Simulation summary

r2SCAN+rVV10 gives rhombohedral LaYSbTe [No. 160] an average volume per atom of 31.8 Å³/atom.

HSE06 predicts that fergusonite praseodymium niobate has an average volume per atom of 13.6 Å³/atom.

In experiments on KI (Fm-3m), the volume is 43.78 Å³/atom (diffraction). r2SCAN+rVV10 predicts that KI [P63/mmc] has an average volume per atom of 53.8 Å³/atom.

r2SCAN gives hexagonal NaPd₃Hg₄Tl [No. 191] an average volume per atom of 22.5 Å³/atom.

r2SCAN predicts that monoclinic LiAlGeSi₆As₂ [No. 11] has an average volume per atom of 20.6 Å³/atom.

r2SCAN gives hexagonal BaGa₁₂O₁₉ (barium hexagallate) [No. 186] an average volume per atom of 10.5 Å³/atom.

r2SCAN predicts that orthorhombic Cs₂CuNbTe₄ [No. 70] has an average volume per atom of 40.6 Å³/atom.

r2SCAN+U predicts that monoclinic TlCuO [No. 15] has an average volume per atom of 21.5 Å³/atom.

r2SCAN+rVV10 predicts that orthorhombic CsCdP [No. 64] has an average volume per atom of 33.8 Å³/atom.

r2SCAN+rVV10 predicts that rhombohedral GeSiAs₂ [No. 160] has an average volume per atom of 23.5 Å³/atom.

PBEsol gives orthorhombic ScTiB₄ [No. 51] an average volume per atom of 9.1 Å³/atom.

r2SCAN+U+rVV10 predicts that trigonal TiWCl₆ [No. 162] has an average volume per atom of 24.9 Å³/atom.